hexagonal PtSb₃Sc₅ (P6₃/mcm, #193), under biaxial strain of -1.5% in the (0001) plane; GGA-PBE; density of states N(E) averaged over approximately EF ± 0.4 eV 0.921 states/eV per atom; E_strain 4.420 meV/atom; mean in-plane stress σ∥ (positive = tensile) -1.568 GPa
orthorhombic ordered Ba₀.₅Sr₀.₅HfO₃ (Cmmm, #65), uniaxial strain ∥ [100]: +0.75%; HSE06@PBE; calculated E_gap 5.36 eV
YScTa2O8 (P2), +1.5% biaxial strain in the (010) plane, other dimensions held; GGA-PBEsol; E_strain 6.433 meV/atom; mean in-plane stress σ∥ (positive = tensile) 5.865 GPa
trigonal Al₃As₂P (P3m1, #156); revPBE+D3(BJ); V/N 21.3 Å³ per atom
strontianite (strontium carbonate) (Pnma, #62); PET-OMat-S (machine-learned potential); V/N 13.5 Å³ per atom [experiment: volume = 12.76 Å³/atom (diffraction)]
triclinic vanadyl arsenate (P-1, #2), under biaxial strain of +1% in the (001) plane; DFT-LDA; calculated lowest direct bandgap 1.303 eV
hexagonal NbSe₂Te₂W (P-6m2, #187); rev-vdW-DF2; calculated E_gap 0.00 eV
orthorhombic ordered Hf₀.₅Zr₀.₅WCr (Imm2, #44), uniaxial strain ∥ [010]: -0.8%; SevenNet-0 (machine-learned potential); V/N 16.9 Å³ per atom